rutile TiO₂, biaxially strained by +1.5% in the (100) plane / PET-OMat-S (machine-learned potential) / V/N 10.8 Å^3/atom [experiment: unstrained TiO2 (P42/mnm): volume 10.38 Å³/atom (diffraction)]
ScMgS₂I (I4̄m2), biaxially strained by -1.5% in the (001) plane / DFT-PBEsol / V/N 25.8 Å^3/atom
Mg₄As₂Te (P6̄m2) / revPBE+D3(BJ) / V/N 29.1 Å^3/atom
BaAl2HfO6 (R32), at 6 GPa / DFT-PBE / V/N 10.8 Å^3/atom
SnO2 (P3221) / PBE+D3(BJ) / V/N 16.3 Å^3/atom [experiment: SnO2 (P42/mnm): volume 11.92 Å³/atom (diffraction)]
AlGaIn₂S₆ (P6̄m2), P = 3 GPa / DFT-PBE / V/N 20.7 Å^3/atom
GeSiO₄ (C2), C2-ordered, unlike-pair fraction 38% / DFT-PBE / V/N 16.2 Å^3/atom
SnCa (Cmcm), -2% uniaxial strain parallel to [001] / WC / V/N 29.3 Å^3/atom
C15 ScAl2 (Fd-3m) / DFT-PBE / V/N 18.2 Å^3/atom
Au₇Ni (Fm3̄m) / DFT (r2SCAN) / V/N 16.7 Å^3/atom
AlSb (Cmcm), +1.5% uniaxial strain parallel to [010] / DFT-PBEsol / V/N 23.1 Å^3/atom [experiment: unstrained AlSb (F-43m): volume 28.86 Å³/atom (diffraction)]
BiSbSe₂Te (R3m) / optB88-vdW / V/N 30.5 Å^3/atom
Co3Pd2Ni2 (R3m), -1.6% biaxial strain in the (0001) plane / DFT-PBE / V/N 12.1 Å^3/atom
Zr2VSnSe8 (P-3m1) / PBE+D3(BJ) / V/N 23.3 Å^3/atom
Al₆GaAs₅Sb₂ (R3m) / GFN1-xTB (tight binding) / V/N 23.1 Å^3/atom
β-Si3N4 (P63/m), at 2.5 GPa / MACE-MPA-0 (machine-learned potential) / V/N 10.5 Å^3/atom [experiment: Si3N4 (P63/m) at ambient pressure: volume 10.42 Å³/atom (diffraction)]